formula	symmetry	method	remark	average volume per atom [Å^3/atom]	observed
Rh	-	PET-OMAD-S (machine-learned potential)	-	13	volume = 13.75 Å³/atom (diffraction)
Bi2SeSI2	#26	AM05	doubtful: it relaxed to a cell whose proportions differ from the given one's by over 8%	35	-